Calculated properties

compound; symmetry; system; theory; remark; result; measured
ordered Ta₀.₅Nb₀.₅C; P3̄m1; -; r2SCAN meta-GGA; -; "density of states N(E) averaged over approximately EF ± 0.2 eV 0.396 states/eV per atom; average Fermi velocity 4.598 10⁵ m/s"; -
IrO₂; P4₂/mnm; at 6 GPa; DFT (PBEsol); without LO-TO splitting; highest phonon wavenumber at q = 0 (without LO–TO splitting) 787 cm⁻¹; IrO2 (rutile, P42/mnm) at ambient pressure: highest zone-centre phonon 752 cm⁻¹ (Raman scattering)
ordered Ga₀.₅Al₀.₅Sb; I4̄2d; -; vdW-DF-cx; -; computed minimum direct band gap 0.784 eV; -
HfSiO₄; I4₁/amd; -; DFT (PBE); -; cell volume per atom 11 A^3/atom; volume 10.73 Å³/atom (diffraction)
inverse perovskite LiBaF₃; -; at 8 GPa; DFT (PBEsol); -; "cell parameter a 3.847 Å; calculated density 5.868 g/cc; average nearest-neighbor distance ⟨dNN⟩ 2.083 Å; smallest first-neighbour distance of fluorine 1.924 Å; longest F bond length in the first coordination shell 1.924 Å; dilatation ΔV/V -7.935 %"; "LiBaF3 (Pm-3m) at ambient pressure: density 5.237 g/cm³ (single crystal, 293 K, X-ray density); LiBaF3 (inverse cubic perovskite, Pm-3m) at ambient pressure: a = 3.996 Å (X-ray powder diffraction)"
Sr3SnTe4; Pm-3m; -; DFT (PBEsol); -; computed band-gap energy 0.7 eV; -
GaAs; -; -; RPBE; -; CBM effective mass 0.03 m₀; electron mass 0.067 m_e (zinc blende, 0 K)
ZrCoSb; F4̄3m; fixed TiCoSb cell; DFT (PBEsol); -; largest atomic spin magnetic moment 0.000 Bohr magnetons; -
SrPd₂Si₂; I4/mmm; fixed SrAg₂Si₂ cell; DFT (PBEsol); -; "average nearest-neighbor distance ⟨dNN⟩ 2.663 Å; average nearest-neighbor distance at the 4-coordinate Pd site 2.488 Å"; -
InAuCuSn; P3m1; -; DFT (PBEsol); -; "(ρλ)_ab 9.609 10⁻¹⁶ Ω m²; ρλ along the c-axis 13.12 10⁻¹⁶ Ω m²"; -
LiF; -; +0.5% biaxial strain parallel to (111); PBE0@PBE; -; computed band-gap energy 12.2 eV; unstrained LiF (NaCl structure, Fm-3m): band gap 13.6 eV
PbZnS₂; P4̄m2; -; r2SCAN meta-GGA; -; formation energy per atom -0.6 eV per atom; -
Ti₂Ga; P6₃/mmc; -3% biaxial strain parallel to (0001); DFT (PBEsol); -; "cell parameter a 4.341 Å; c lattice constant 5.480 Å; calculated density 6.145 g/cc; average nearest-neighbor distance ⟨dNN⟩ 2.584 Å; smallest first-neighbour distance of titanium 2.506 Å; longest Ti bond length in the first coordination shell 2.856 Å"; unstrained Ti2Ga (B8_2 (Ni2In type), P63/mmc): a = 4.514 Å
Li₃Sb; Fm3̄m; at 1.5 GPa; r2SCAN meta-GGA; -; "cell parameter a 6.449 Å; calculated density 3.530 g/cc; average nearest-neighbor distance ⟨dNN⟩ 2.793 Å; smallest first-neighbour distance of lithium 2.793 Å; longest Li bond length in the first coordination shell 2.793 Å; dilatation ΔV/V -3.731 %"; "Li3Sb (Fm-3m) at ambient pressure: a = 6.572 Å (powder); Li3Sb (β, BiF3 type, Fm-3m) at ambient pressure: density 3.34 g/cm³ (X-ray density)"
Hf₂MoTiN₄; I4/mmm; -; PET-OMat-S (machine-learned potential); -; cell volume per atom 11 A^3/atom; -
CaMg2SbAs; P-3m1; 2 + 2 superlattice; DFT (PBEsol); doubtful; total (electronic + ionic) dielectric constant 17; -
NaSbF₆; Fm3̄m; [111] axis strained uniaxially by +1.5%; r2SCAN meta-GGA; doubtful; "smallest first-neighbour distance of sodium 2.248 Å; longest Na bond length in the first coordination shell 2.248 Å; mean strain normal to the load axis -0.669 %"; -
Nb₂CN; P3m1; -; r2SCAN meta-GGA; -; "density of states N(E) averaged over approximately EF ± 0.2 eV 0.656 states/eV per atom; average Fermi velocity 3.726 10⁵ m/s; polarization-averaged intraband plasma energy 4.722 eV; ωp (basal plane) 3.908 eV; bare c-axis plasma frequency ωp,c 6.029 eV; direction-averaged resistivity scaling figure of merit (ρ0λ) 9.584 10⁻¹⁶ Ω m²"; -
HfNbB4; Pmmm; -; LAK; -; density of states N(E) averaged over approximately EF ± 0.4 eV 0.227 states/eV per atom; -
TiWRuAl; F4̄3m; -; DFT (PBEsol); -; cell volume per atom 15 A^3/atom; -
Ga₂AlP₂N; Cm; -; PET-OMat-S+D3(BJ) (machine-learned potential); -; formation energy per atom -0.5 eV per atom; -
white tin (Sn); -; +1.6% biaxial strain parallel to (001); r2SCAN meta-GGA; without LO-TO splitting; highest phonon wavenumber at q = 0 (without LO–TO splitting) 116 cm⁻¹; Sn (β-Sn, I41/amd): highest zone-centre phonon 126.6 cm⁻¹ (Γ5 mode, zero-pressure value of fit to pressure data, Raman spectroscopy)
α-BeO; -; at 12 GPa; TASK; -; harmonic average of the effective mass of holes over crystal directions 1.292 m₀; -
CdTe; -; -1% biaxial strain parallel to (001); DFT (PBEsol); -; cell volume per atom 34 A^3/atom; unstrained CdTe (F-43m): volume 34.01 Å³/atom (diffraction)